| Formula | Space group | System | Method | Result | experiment |
|---|---|---|---|---|---|
| silver lithium aluminum telluride (AgLiAl2Te4) | No. 82 | - | HSE | theoretical VBM–CBM gap 2.74 eV | - |
| cobalt copper indium antimonide (Co3CuInSb) | No. 156 | - | SevenNet-l3i5 (machine-learned potential) | E_form 0.08 eV per atom | - |
| CoPt | P-3m1 | -0.5% biaxial strain in the (0001) plane | DFT-LDA | density of states N(E) averaged over approximately E_F ± 0.2 eV 0.727 states/eV per atom; average electron speed at the Fermi level 4.851 10⁵ m/s; spin polarization near the Fermi level -42.16 %; largest local magnetic moment (spin contribution) 1.819 μB; orbital magnetic moment of the most magnetic element 0.097 μB | unstrained CoPt (CuAuI type, P4/mmm): ordered moment = 1.6 μB (for Co, ordered) |
| rock-salt tantalum monocarbide | No. 225 | ε_biax = +0.8% in the (001) plane | MACE-MPA-0 (machine-learned potential) | volume 11.3 Å³/atom | unstrained TaC (Fm-3m): volume = 11.04 Å³/atom (diffraction) |